Compound, Symmetry, Case, Method, Remark, Mean atomic volume [Å³ per atom], experiment
MnO₈SnTa₂, #12, ferromagnetic configuration, vdW-DF-cx, -, 14.0, -
AuBr (aurous bromide), #216, -, LDA, -, 27.9, AuBr (I41/amd): volume = 27.85 Å³/atom (diffraction)
Al₂CoRu, #123, -, r2SCAN, -, 12.3, -
CdK₄P₂, #166, -, SevenNet-l3i5 (machine-learned potential), -, 36.6, -
TiVW, #74, -, PBE, -, 16.1, -
corundum-type Ti2O3, R-3c, -, CHGNet 0.3.0 (machine-learned potential), -, 10.6, volume = 10.44 Å³/atom (diffraction)
Bi₂Sb₂Se₃Te₃, #8, -, PBE+D3(BJ), -, 29.2, -
N₃Sc₂Y, #12, -, r2SCAN, -, 12.5, -
HfMo₃N₆Nb₂, #156, "ε_[11̄00] = -3%, uniaxial", r2SCAN, -, 10.4, -
MoS₆Se₂W₃, #44, under biaxial strain of -2% in the (010) plane, PET-MAD-S 1.6+D3(BJ) (machine-learned potential), -, 18.0, -
fluorite-type strontium dichloride, -, -, CHGNet 0.3.0+D3(BJ) (machine-learned potential), -, 28.1, volume = 28.23 Å³/atom (diffraction)
BiGeSb₃Se₇, #156, -, rVV10, -, 27.8, -
C15 Laves phase TaV₂, -, "ε_[001] = +0.75%, uniaxial", PBE, -, 15.2, unstrained TaV2 (Fd-3m): volume = 15.29 Å³/atom (diffraction)
AlS₄V, #82, -, PET-OMat-S (machine-learned potential), -, 24.8, -
tetragonal strontium magnesium tungstate, -, -, PBEsol, -, 12.3, -
Al₂Mo, #139, -, vdW-DF-C09, -, 15.3, -
WTi2ReS8, P3m1, -, PBE+D3(BJ), -, 17.7, -
Cr3Ir, Pm-3n, -, PET-MAD-S 1.6 (machine-learned potential), -, 12.3, volume = 12.85 Å³/atom (diffraction)
NiAs-type nickel monotelluride, -, "ε_[0001] = -2%, uniaxial", PBEsol, -, 17.5, unstrained NiTe (P63/mmc): volume = 18.15 Å³/atom (diffraction)
GeO₈Ti₃, #156, under biaxial strain of +2% in the (112̄0) plane, GFN1-xTB (tight binding), -, 21.3, -
CoMo, #166, -, MACE-MPA-0 (machine-learned potential), not the ground state, 13.3, -
Mo₂ReS₈W, #25, -, GFN1-xTB (tight binding), doubtful: it relaxed to a cell whose proportions differ from the given one's by over 8%, 17.4, -
FeCoB, Amm2, -, LAK, doubtful, 9.4, -
La2Zr2O7, Fd-3m, +1.5% uniaxial strain along [001], PBE, -, 14.7, unstrained La2Zr2O7 (Fd-3m): volume = 14.26 Å³/atom (diffraction)
Ge₂SbScTe₅, #156, -, vdW-DF-C09, -, 29.0, -
Au₂P₃, #12, -, vdW-DF-cx, -, 18.9, volume = 18.77 Å³/atom (diffraction)
ZrTi3O8, Pmmm, -, PBEsol, -, 11.0, -
NbO₃Sr, #221, P = 10 GPa, PBEsol, -, 12.4, NbO3Sr (Pnma) at ambient pressure: volume = 13.07 Å³/atom (diffraction)
CoNiSi₄, #166, "ε_[0001] = +0.75%, uniaxial", PET-OMAD-S (machine-learned potential), -, 12.7, -
bct Sn, I4/mmm, -2.4% biaxial strain in the (110) plane, LAK, -, 29.5, unstrained Sn (I4/mmm): volume = 29.51 Å³/atom (diffraction)
Li2Mn3GaO8, R-3m, at 8 GPa, PBEsol, -, 9.1, -
ZrSiO4, I41/amd, +1.5% biaxial strain in the (001) plane, rigid-ion Morse (force field), -, 11.2, unstrained ZrSiO4 (I41/amd): volume = 10.90 Å³/atom (diffraction)